In₃Ga₄P₅As₂ (Cm) by PBE -> calculated largest spacing between adjacent energy levels near the Fermi level 0.479 eV, calculated energy of the lowest unoccupied state relative to the highest occupied state 0.479 eV
Sn2GeSi (P-4m2), neutral Sn-on-Ge antisite, under +0.5% of biaxial strain in the (001) plane, 32-atom cell by r²SCAN -> calculated largest spacing between adjacent energy levels near the Fermi level 0.215 eV, calculated energy of the lowest unoccupied state relative to the highest occupied state 0.215 eV
MgGeN₂ (R3m) by r²SCAN -> calculated largest spacing between adjacent energy levels near the Fermi level 0.460 eV, calculated energy of the lowest unoccupied state relative to the highest occupied state 0.460 eV; vs experimental value: MgGeN2 (Pna21): band gap 4.28 eV (film, optical transmittance)
Y₂ScInN₄ (Cm), substitutional Ba on the Y site (Ba_Y) (site 2 of 2), 25% Ba doping by mBJ -> calculated largest spacing between adjacent energy levels near the Fermi level 1.042 eV, calculated energy of the lowest unoccupied state relative to the highest occupied state 0.635 eV
MgCdS₂ (P3m1) by HSE06@PBE -> calculated largest spacing between adjacent energy levels near the Fermi level 3.177 eV, calculated energy of the lowest unoccupied state relative to the highest occupied state 3.177 eV
Sc₂TiSiO₇ (Cm), neutral O vacancy defect (Vac_O) (site 4 of 5), supercell of 33 atoms by r²SCAN -> calculated largest spacing between adjacent energy levels near the Fermi level 3.078 eV, calculated energy of the lowest unoccupied state relative to the highest occupied state 1.409 eV
Mo2Se3Te (P3m1), S substituting for Se (site 2 of 3), 1 in 12 by B3LYP -> calculated largest spacing between adjacent energy levels near the Fermi level 1.533 eV, calculated energy of the lowest unoccupied state relative to the highest occupied state 1.533 eV; vs experimental value: Mo2Se3Te (alloy, P63/mmc): optical gap 1.42 eV (1 layer, photoluminescence peak)
NaZnAs (P4/nmm) by PBEsol -> calculated largest spacing between adjacent energy levels near the Fermi level 0.413 eV, calculated energy of the lowest unoccupied state relative to the highest occupied state 0.413 eV
Ga₅AlN₆ (Cm) by r²SCAN -> calculated largest spacing between adjacent energy levels near the Fermi level 2.465 eV, calculated energy of the lowest unoccupied state relative to the highest occupied state 2.465 eV
BiCrO₃ (R32), neutral O vacancy defect (Vac_O) (6-fold site), supercell of 30 atoms by HSE06 -> calculated largest spacing between adjacent energy levels near the Fermi level 1.590 eV, calculated energy of the lowest unoccupied state relative to the highest occupied state 1.590 eV, total spin magnetic moment of the cell 20 μB, largest on-site spin moment 3.651 μB; vs experimental value: undoped BiCrO3 (monoclinic distorted perovskite, C2/c): band gap 1.4 eV (powder, soft X-ray emission and absorption)
In₂Ga₃AlAs₆ (Pm) by PBEsol -> calculated largest spacing between adjacent energy levels near the Fermi level 0.203 eV, calculated energy of the lowest unoccupied state relative to the highest occupied state 0.203 eV
In₄SeS₃ (Pm), substitutional N on the Se site (N_Se), 1 out of 4 by r²SCAN -> calculated largest spacing between adjacent energy levels near the Fermi level 1.529 eV, calculated energy of the lowest unoccupied state relative to the highest occupied state 0.000 eV
OsAl₂ (I4/mmm), neutral O in an interstitial position (Oᵢ), (001)-oriented, in-plane biaxial strain of -1.6%, supercell size 27 atoms by HSE06@PBE (remark: doubtful: the step to a band edge, which was taken from another method's bands, may not hold here) -> calculated largest spacing between adjacent energy levels near the Fermi level 0.993 eV, calculated energy of the lowest unoccupied state relative to the highest occupied state 0.993 eV
MoSSe, Bi substituting for Mo (next to 4 S and 2 Se) in a sheet, 25% Bi by PBEsol -> calculated largest spacing between adjacent energy levels near the Fermi level 0.271 eV, calculated energy of the lowest unoccupied state relative to the highest occupied state 0.000 eV
Rb4MoS4 (P-43m) by HSE06 (remark: doubtful) -> calculated largest spacing between adjacent energy levels near the Fermi level 1.524 eV
Al₂SeS, ultrathin sheet by HSE06@PBE -> calculated largest spacing between adjacent energy levels near the Fermi level 2.851 eV, calculated energy of the lowest unoccupied state relative to the highest occupied state 2.851 eV
Hf3ZrO8 (Amm2), neutral O vacancy (site 2 of 6), 24-atom cell by PBEsol -> calculated largest spacing between adjacent energy levels near the Fermi level 2.658 eV, calculated energy of the lowest unoccupied state relative to the highest occupied state 1.179 eV
InAlO₃ (R32), substitutional N on the O site (N_O) (next to 2 Al and 2 In), 1 out of 24 by HSE06@PBE -> calculated largest spacing between adjacent energy levels near the Fermi level 2.153 eV, calculated energy of the lowest unoccupied state relative to the highest occupied state 2.153 eV, total spin magnetic moment of the cell 1 μB, largest on-site spin moment 0.250 μB
GeSi₅N₈ (I4̄), substitutional Sb on the Si site (Sb_Si) (site 2 of 2), 1 out of 10 by HSE06+D3(BJ) -> calculated largest spacing between adjacent energy levels near the Fermi level 1.562 eV, calculated energy of the lowest unoccupied state relative to the highest occupied state 0.726 eV, total spin magnetic moment of the cell 0.996 μB, largest on-site spin moment 0.174 μB
InGa₅Al₂N₈ (I4̄m2), neutral Al antisite on the Ga site (Al_Ga) (site 1 of 2), supercell of 32 atoms by HSE06@PBE -> calculated largest spacing between adjacent energy levels near the Fermi level 3.055 eV, calculated energy of the lowest unoccupied state relative to the highest occupied state 3.055 eV
HgZnSSe (P3m1) by r²SCAN -> calculated largest spacing between adjacent energy levels near the Fermi level 0.638 eV, calculated energy of the lowest unoccupied state relative to the highest occupied state 0.638 eV
Ga₂Al₃P₄As (Cm), neutral Ga vacancy defect (Vac_Ga) (next to 3 As and 1 P), supercell of 30 atoms by PBE -> calculated largest spacing between adjacent energy levels near the Fermi level 0.600 eV, calculated energy of the lowest unoccupied state relative to the highest occupied state 0.000 eV
NaCl-type AgCl, substitutional Li on the Ag site (Li_Ag), 1 out of 16 by GFN1-xTB (tight binding) -> calculated largest spacing between adjacent energy levels near the Fermi level 1.881 eV, calculated energy of the lowest unoccupied state relative to the highest occupied state 1.881 eV; vs experimental value: undoped AgCl (rock-salt, Fm-3m): band gap 3.2 eV (300 K, indirect)
YAl₃In₂N₆ (P3m1) by LDA -> calculated largest spacing between adjacent energy levels near the Fermi level 1.074 eV, calculated energy of the lowest unoccupied state relative to the highest occupied state 1.074 eV